Simulation summary

With PET-OMat-S (machine-learned potential), we obtain for NbMo in Cmmm (under biaxial strain of -1.5% in the (100) plane) a frequency of the lowest Γ-point optical mode (negative values denote imaginary frequencies) of 189.3 cm-1.
Calculations on GeSi5C2 in Pmm2 (+1% biaxial strain in the (001) plane) with LDA yield a D(E) averaged from about 0.2 eV below to about 0.2 eV above EF of 0.063 states/eV per atom.
With vdW-DF, we obtain for Ba2CaWO6 in I4/m a computed minimum direct band gap of 2.795 eV. Experimentally, it has a band gap of 3.6 eV (powder, diffuse reflectance).
Calculations on Na3BS3 in C2/c (+1.5% [001]/[010] shear strain) with GGA-PBEsol yield an εs of 13.0.
Calculations on ordered SrTi0.5Hf0.5O3 in I4/m with GGA-PBEsol yield a formation energy from the elements of -3.39 eV atom⁻¹.
With PET-MAD-S 1.6 (machine-learned potential), we obtain for Ru3Ir in Pmm2 (under biaxial strain of +0.75% in the (010) plane) a volume per atom of 13.9 Å³ per atom.
Calculations on SnSi6Ge7 in R3 (under biaxial strain of -1.6% in the (0001) plane) with GFN1-xTB (tight binding) yield a computed minimum direct band gap of 0.812 eV.
With GGA-PBE, we obtain for B2 RuSi a mass density of 8.438 g/cm3, a mean distance to the closest neighbouring atom of 2.546 angstrom, a cell length a of 2.940 angstrom and a shortest interatomic distance involving Ru of 2.546 angstrom. Experimentally, it has a density of 8.5 g/cm³ (β, B2) and a = 2.9 Å (α, CsCl type).
Calculations on Sc2PbSnO6 in R-3 with rSCAN yield a computed minimum direct band gap of 3.786 eV.
Calculations on InP2N3 in Cm with GGA-PBE yield a bulk elastic modulus of 99 GPa.
Calculations on TiO2 in P6222 with r²SCAN yield a computed band gap Eg of 3.79 eV. As measured, TiO2 (anatase, I41/amd) has a band gap of 3.2 eV (bulk).
Calculations on Ge2ZrHfO6 in P4/mmm with GGA-PBE (remark: doubtful) yield an electron effective mass of 0.29 mₑ.
Calculations on ZnSc2Se4 in I-42m with GGA-PBE yield a computed minimum direct band gap of 2.110 eV. In the lab, ZnSc2Se4 (Fd-3m) shows a band gap of 1.35 eV (powder, diffuse reflectance).
With GGA-PBEsol, we obtain for wurtzite HgSe in P63mc a mass density of 7.979 g/cm3, a mean distance to the closest neighbouring atom of 2.661 angstrom, a cell length a of 4.348 angstrom, a unit-cell parameter c of 7.106 angstrom and a mean distance d_avg of the 4 nearest atoms from the Hg site of 2.663 angstrom. Measurements on HgSe (sphalerite, F-43m) find a density of 8.25 g/cm³.
With EAM (force field), we obtain for W2Re in Fmmm (under biaxial strain of +1% in the (001) plane) a volume per atom of 15.1 Å³ per atom.
With LDA, we obtain for YInGa4Al2N8 in Pm (uniaxially strained by +1.2% along [100]) an electron effective mass of 0.20 mₑ.